Within HSEsol, Ti<sub>3</sub>HfO<sub>8</sub> (#6) (biaxially strained by -2% in the (001) plane) is found to have a theoretical bandgap energy of 4.77 eV.
Within DFT (PBEsol), CuNa<sub>3</sub>O<sub>3</sub> (#136) (biaxially strained by -1.5% in the (110) plane) (remark: doubtful) is found to have a m<sub>h</sub>* (harmonic average over directions) of 7.779 m₀.
Within PET-OMAD-S+D3(BJ) (machine-learned potential), InAlN2 (P3m1) is found to have an energy relative to the Pmn21 phase of 51.00 meV/atom.
Within DFT (PBE), cubic HfO2 (Fm-3m) (remark: without LO-TO splitting) is found to have a maximum zone-center phonon frequency (no LO-TO splitting) of 575 cm⁻¹. Experiment gives HfO2 (P21/c) a highest zone-centre phonon of 773 cm⁻¹ (Raman scattering).
Within DFT (PBEsol), Bi<sub>2</sub>MnEu (#129) (in the CaMnBi<sub>2</sub> lattice) is found to have a total magnetic moment per atom of 1.72 Bohr magnetons per atom.
CaSn (Cmcm) (+1% uniaxial strain along [001]) was studied in WC, where its electronic DOS in a window of about ±0.2 eV centered on the Fermi energy equals 0.488 states/eV per atom, its E<sub>strain</sub> equals 0.693 meV/atom and its uniaxial tensile stress (negative in compression) equals 0.655 GPa.
ZrMoCN (P-3m1) was studied in DFT (PBE), where its volume equals 11.6 Å³/atom.
Within PET-OMat-S (machine-learned potential), Ni<sub>2</sub>Au<sub>2</sub>NaP<sub>4</sub> (#164) (remark: without LO-TO splitting) is found to have a maximum zone-center phonon frequency (no LO-TO splitting) of 474 cm⁻¹.
Within PET-OMAD-S (machine-learned potential), AlGaAsSb (#156) is found to have a lowest zone-centre optic mode frequency (negative when imaginary) of 48.82 cm⁻¹.
Within HSE06 hybrid DFT, YIn4N5 (I4/m) is found to have a theoretical direct band gap of 1.819 eV.
Within DFT (PBEsol), SnSi5Ge6 (P3m1) (-1.5% biaxial strain in the (0001) plane) is found to have an E<sub>strain</sub> of 4.889 meV/atom and a direction-averaged in-plane stress σ<sub>ip</sub> (positive for tension) of -2.435 GPa.
Si<sub>11</sub>GeN<sub>16</sub> (#1) (+2% [001] uniaxial strain) was studied in r2SCAN meta-GGA, where its theoretical bandgap energy equals 4.86 eV.
Within r2SCAN meta-GGA, hexagonal lithium antimonide is found to have a volume of 19.9 Å³/atom. In the lab, Li3Sb (P63/mmc) shows a volume of 19.88 Å³/atom (diffraction).
YScGa4N6 (Cm) (+2.4% biaxial strain in the (001) plane) was studied in GLLB-SC, where its m<sub>h</sub>* (harmonic average over directions) equals 1.356 m₀.
Within mBJ, GaAl2B2As5 (Imm2) (-1% uniaxial strain along [100]) is found to have a m<sub>e</sub>* of 0.38 m₀.
Within DFT (PBE), Pb3Ti2SnO9 (P4mm) is found to have a theoretical direct band gap of 2.292 eV.